optB86b-vdW predicts that Th7Rh3 [No. 186] has a ΔH_f of -0.56 eV atom⁻¹. As measured, Th7Rh3 (P63mc) has a formation enthalpy of -757.3 kJ/mol (hexagonal, 298 K).

HSE06+D3 predicts that full-Heusler Pd2TiSn has a ΔH_f of -0.82 eV atom⁻¹.

DFT-r2SCAN gives AuSe [C2/m] a ΔH_f of -0.13 eV atom⁻¹. As measured, AuSe (C2/m) has a formation enthalpy of -3.9 kJ/mol, or -0.02 eV/atom (β, 298 K).

SCAN gives PbCu2O2 [No. 15] a ΔH_f of -0.75 eV atom⁻¹.

DFT-HSE06 predicts that NaCl-type BaO has a ΔH_f of -2.56 eV atom⁻¹. In the lab, it shows a formation enthalpy of -133.4 kcal/mol, or -2.892 eV/atom (heat of oxidation per mole of metal).

HSE06+D3 predicts that dysprosium gallium garnet (Dy3Ga5O12) has a ΔH_f of -2.77 eV atom⁻¹.

DFT (LDA) predicts that Ni2MnGa [No. 225] has a ΔH_f of -0.21 eV atom⁻¹. In the lab, it shows a formation enthalpy of -119.2 kJ/mol (298 K, direct reaction calorimetry).

DFT (LDA) predicts that scheelite HfGeO4 has a ΔH_f of -2.96 eV atom⁻¹.

LAK gives BaCuTeF [P4/nmm] a ΔH_f of -2.15 eV atom⁻¹.

r2SCAN0 gives URu2Si2 [No. 139] a ΔH_f of -1.28 eV atom⁻¹.

BLYP gives Sb5O7I [No. 14] (remark: it relaxed far from the starting structure) a ΔH_f of -1.21 eV atom⁻¹.

LAK gives AlB2-type YB2 a ΔH_f of -0.56 eV atom⁻¹.